DFT results

compound; symmetry; system; functional; remark; total magnetic moment per atom [μ_B/atom]; expt.
B2 MgEr; -; -; r²SCAN; -; 1.47; -
manganese copper arsenide Mn3CuAs2; P4mm, #99; uniaxially strained by +3.6% along [110], zero transverse strain; LDA; -; 1.20; -
intermetallic FeCoPd2; Fm-3m, #225; -; PBEsol; -; 1.39; -
chromium selenide CrSe2; -; two-dimensional (2D) nanosheet; r²SCAN; -; 0.76; -
gadolinium cobalt boride GdCo3B2; P6/mmm, #191; uniaxial strain ε = +1.5% along [0001]; r²SCAN; -; 1.29; unstrained GdCo3B2 (P6/mmm): saturation moment per atom = 1.09 μB (magnetization at 4.2 K up to 7 T)
Mn3PtNi2Sb3; P3m1; -; PW91; -; 1.33; -
intermetallic MnCrGa2; Fm-3m, #225; under +2.25% shear between [110] and [001]; PBEsol; -; 1.05; -
MnGaGe; P4/nmm; -; PBE; doubtful; 0.62; saturation moment per atom = 0.553 μB (Cu2Sb type)
Eu2Ni12SiP6; P-6, #174; -; PBE+U; -; 0.00; -
Fe2PI; P3m1, #156; cell parameters taken from Mn2PI; rev-vdW-DF2; -; 1.44; -
L12 Fe3Al; -; -; PBEsol; -; 1.68; Fe3Al (Fm-3m): saturation moment per atom = 1.3 μB
C38-type MnAlGe; -; uniaxially strained by -3% along [001], zero transverse strain; PBE; -; 0.57; unstrained MnAlGe (Cu2Sb type, P4/nmm): saturation moment per atom = 0.567 μB (spontaneous moment)